DFT results

With r²SCANh, we obtain for In2MoO6 [No. 136] a computed minimum direct band gap of 2.18 eV and a crystal density of 6.39 g cm⁻³. In experiments on TaON (C2/m), the smallest direct gap is 2.59 eV (powder, optical) and the optical gap is 2.15 eV (roughly, at an unstated temperature). Calculations on γ-tantalum oxynitride with hybrid DFT (HSE06) yield a computed minimum direct band gap of 3.66 eV and a computed E_gap with SO coupling of 3.40 eV. With hybrid DFT (HSE06), we obtain for NiSn(BO3)2 [No. 148] a computed minimum direct band gap of 5.48 eV and a computed E_gap with SO coupling of 5.18 eV. With hybrid DFT (HSE06), we obtain for GdSeI [Pmmn] a computed minimum direct band gap of 3.26 eV and a computed E_gap with SO coupling of 3.00 eV. With HSE06+D3, we obtain for AgZnGaSe3 [No. 8] a computed minimum direct band gap of 1.24 eV, a computed E_gap with SO coupling of 1.20 eV, a crystal density of 5.68 g cm⁻³ and a decomposition energy (negative if stable) of 21 meV/atom. Calculations on Lu2PdO4 [No. 64] with hybrid DFT (HSE06) yield a computed minimum direct band gap of 2.11 eV. In the lab, Zr3N4 (cubic Th3P4 type, I-43d) shows a band gap of 1.6 eV (direct; spectroscopy combined with theory, soft X-ray spectroscopy). In the lab, Zr3N4 (phase not stated) shows a density of 5.9 g/cm³. Calculations on o-zirconium(IV) nitride with r²SCANh yield a computed minimum direct band gap of 2.06 eV, a crystal density of 6.33 g cm⁻³ and a decomposition energy (negative if stable) of -35 meV/atom. As measured, BaZrO3 (Pm-3m) has a smallest direct gap of 4.89 eV (cubic perovskite, UV-visible transmittance) and a density of 6.26 g/cm³ (pycnometry). With r²SCAN0, we obtain for cubic barium zirconate [No. 221] a computed minimum direct band gap of 6.14 eV, a crystal density of 6.27 g cm⁻³ and a decomposition energy (negative if stable) of -54 meV/atom. With hybrid DFT (HSE06), we obtain for Ba3ZnSb2O9 [No. 194] a computed minimum direct band gap of 4.09 eV and a computed E_gap with SO coupling of 4.10 eV. Calculations on AgIn2AsTe2 [No. 119] with hybrid DFT (HSE06) yield a computed minimum direct band gap of 0.47 eV and a computed E_gap with SO coupling of 0.27 eV. Calculations on ilmenite-type zinc metagermanate [No. 148] with hybrid DFT (HSE06) yield a computed minimum direct band gap of 4.68 eV and a computed E_gap with SO coupling of 4.49 eV. Measurements on Bi2GeO5 (orthorhombic, Cmc21) find an optical gap of 3.35 eV (powder, nanostructure, from absorption edge near 370 nm, nanosheet microflowers, UV-vis diffuse reflectance). With hybrid DFT (HSE06), we obtain for Bi2GeO5 [Cmc21] a computed minimum direct band gap of 3.91 eV. With hybrid DFT (HSE06), we obtain for Ag2BeSiS4 [No. 7] a computed minimum direct band gap of 3.58 eV and a computed E_gap with SO coupling of 3.55 eV. Experiment gives Zn2InGaO5 (P63/mmc) a band gap of 3.23 eV (powder, optical gap) and a band gap of 3.16 eV (powder, diffuse reflectance). Calculations on Zn2InGaO5 [P63/mmc] with hybrid DFT (HSE06) yield a computed minimum direct band gap of 3.10 eV and a computed E_gap with SO coupling of 3.08 eV. With hybrid DFT (HSE06), we obtain for Cd4Se3S [No. 31] a computed minimum direct band gap of 1.72 eV and a computed E_gap with SO coupling of 1.62 eV. Calculations on La9Ni5O19 [Fmm2] with DFT (r2SCAN) yield a computed minimum direct band gap of 0.72 eV.